Computed values

| crystal | symmetry | case | measured | functional | remark | result |
|---|---|---|---|---|---|---|
| CrOCl | - | neutral chromium vacancy defect (Vac_{Cr}) in a sheet, 24-atom cell | - | vdW-DF-C09 | - | total magnetic moment per cell 18 μ_B; maximum site-projected spin moment 2.497 μ_B |
| YScInN3 | I4mm | Si substituting for N (next to 4 In, 1 Sc and 1 Y), 1 in 15 | - | HSEsol | - | calculated largest spacing between adjacent energy levels near the Fermi level 0.561 eV; calculated electronic gap between occupied and empty levels 0.561 eV; total magnetic moment per cell 1 μ_B; maximum site-projected spin moment 0.286 μ_B |
| RuRh(11-20) surface | P-6m2 | 4.0 Å film | - | GGA-PBEsol | - | electronic density of states near the Fermi level (within about 0.2 eV) 2.241 states/eV per atom |
| pyrite-type MgTe2 | Pa-3 | As substituting for Te, 1 in 16 | - | r²SCAN | doubtful: it includes the strain energy of another functional's geometry | ΔE_sub 1.3 eV |
| C15 CaAl2 | Fd-3m | - | - | LDA (VWN) | - | electronic density of states near the Fermi level (within about 0.4 eV) 0.526 states/eV per atom |
| Sr3As4 | Fdd2 | - | a = 14.84, b = 17.89, c = 5.97 Å (diffraction, on the paper's own axes) | r²SCAN | - | lattice constant a 14.94 Å; b lattice parameter 17.96 Å; cell length c 6.013 Å; mass density 4.630 g cm⁻³; average nearest-neighbor distance 2.772 Å; shortest nearest-neighbor distance 2.476 Å |
| TiSi(010) surface | Cmmm | 4.2 Å film | - | GGA-PBEsol | - | electronic density of states near the Fermi level (within about 0.2 eV) 0.540 states/eV per atom |
| KI | - | (001) film, about 10 Å thick | - | PBE+D3(BJ) | - | EA 1.6 eV |